DFT results

formula & symmetry & system & observed & method & remark & result \\
\hline
Cs2YScO4 & P-3m1 & - & - & PBEsol & - & static dielectric constant 32.3 \\
MgHg2Hf3Ti3Ag3 & Cmm2 & +1% uniaxial strain along [010] & - & HSE06 & - & volume 19.3 Å³ per atom \\
gold copper aluminum telluride (Au2CuAlTe4) & Aem2 & at 1 GPa & - & PBEsol & - & volume 27.6 Å³ per atom \\
ScMn2In4 & I4/mmm & - & - & PBEsol & - & density of states within about 0.2 eV of the Fermi level 0.751 states/eV per atom; spin polarisation near the Fermi level -15.64 %; shear modulus (Hill average) 37.28 GPa; Young's modulus (Hill average) 95.36 GPa; elastic constant C11 124.9 GPa; elastic constant C12 69.47 GPa \\
Rh4InAl3 intermetallic & P4/mmm & -2% equibiaxial strain in (001) & - & PET-OMAD-S (machine-learned potential) & - & volume 13.8 Å³ per atom \\
Cd4Hg6TeS3Se6 & Pm & - & - & PBEsol & - & formation energy -0.33 eV per atom \\
RuCo3GeSi3 & R3 & under biaxial strain of -3% in the (0001) plane, other dimensions fixed & - & AM05 & doubtful: the smearing may have much effect on the result & largest spin moment on one atom 0.000 μB \\
NaBiSTe & R3m & - & - & HSE06 & - & mean electron effective mass 0.19 electron masses \\
scandium zirconium tantalum oxide (ScZrTaO6) & P-31c & - & - & r²SCAN & - & elastic Debye temperature 551.2 K \\
CaAgS2 & P4/mmm & - & - & RPA@r²SCAN & - & formation energy -1.17 eV per atom \\
bcc Fe & Im-3m & - & volume 11.64 Å³/atom (10 K, diffraction) & SCAN & - & volume 11.6 Å³ per atom \\
SrLaZnNbO6 & P1 & lattice parameters set to BaLaZnNbO6 values & - & HSE06 & - & computed band gap 4.98 eV \\